First-principles data

| compound | symmetry | system | expt. | functional | result |
|---|---|---|---|---|---|
| MoTi2Se6 | C2/m, monoclinic | - | - | rVV10 | density of states N(E) averaged over approximately E_F ± 0.2 eV 0.631 states/eV per atom |
| AlGaSnO5 | P2/m, monoclinic | - | - | SevenNet-l3i5 (machine-learned potential) | K_0 150 GPa |
| TiSi | Cmmm | -1% uniaxial strain along [001] | - | PET-OMAD-S (machine-learned potential) | wavenumber of the lowest-lying optical phonon at the Brillouin zone centre (negative if imaginary) 188.6 cm^-1 |
| Pb2BiTaO6 | Pmm2, orthorhombic | - | - | r2SCANh | calculated E_g (direct) 2.547 eV |
| wurtzite InP | P63mc | - | InP (F-43m): volume 25.03 Å³/atom (diffraction) | GGA-PBE | volume per atom 26.4 Å^3/atom |
| HfS3 | P21/m | -3% uniaxial strain along [001] | HfS3 (monoclinic ZrSe3-type, P21/m): smallest direct gap 2.3 eV (nanostructure, UV-vis-NIR absorption) | HSE06@PBE | calculated E_g (direct) 1.972 eV |
| BaSi2 | P6/mmm, hexagonal | - | - | r²SCAN | density of states N(E) averaged over approximately E_F ± 0.2 eV 0.577 states/eV per atom; average v_F 5.901 10⁵ m/s |
| SrPd2As2 | I4/mmm, tetragonal | (001) biaxial strain, ε = +3% | unstrained SrPd2As2 (ThCr2Si2-type, collapsed tetragonal, I4/mmm): a = 4.376, c = 10.167 Å (powder XRD) | r²SCAN | a 4.527 Å; length of lattice vector c 10.02 Å; crystal density 7.284 g/cm³; average distance from each atom to its closest neighbor 2.726 Å; shortest As nearest-neighbour distance 2.553 Å; maximum first-shell As–neighbour separation r_max 2.575 Å |
| YSc2InN4 | I-4m2 | -3% uniaxial strain along [001] | - | LDA | volume per atom 11.9 Å^3/atom |
| B2 MnHg | - | (111) biaxial strain, ε = -1.5% | - | LDA | net magnetic moment μ 0.00 μB per atom |
| LiBe2PbGe | P4/nmm | - | - | PET-OMAD-S (machine-learned potential) | volume per atom 16.6 Å^3/atom |
| Al2InN3 | P-3m1, trigonal | +2% biaxial (0001) strain at constant perpendicular cell length | - | GGA-PBE | strain energy 12.96 meV per atom; average in-plane stress (tensile positive) 10.21 GPa |
| Hf3ZrO8 | P-42m | +2.4% biaxial strain in the (001) plane | - | GGA-PBE | a 5.224 Å; length of lattice vector c 5.205 Å; crystal density 8.822 g/cm³; average distance from each atom to its closest neighbor 2.098 Å; shortest Zr nearest-neighbour distance 2.102 Å; maximum first-shell Zr–neighbour separation r_max 2.102 Å |
| Cd3HgTe4 | Pm, monoclinic | - | - | GGA-PBEsol | a 7.507 Å; b-axis length 4.584 Å; length of lattice vector c 7.913 Å; crystal density 6.392 g/cm³; average distance from each atom to its closest neighbor 2.803 Å; angle β between the conventional lattice vectors a and c 90.00 degrees |
| Li7NbO6 | R3, rhombohedral | (0001) biaxial strain, ε = +2% | - | r²SCAN | calculated E_g (direct) 4.404 eV |
| InBP2 | P3m1 | - | - | PBE+D3 | formation energy per atom 0.13 eV per atom |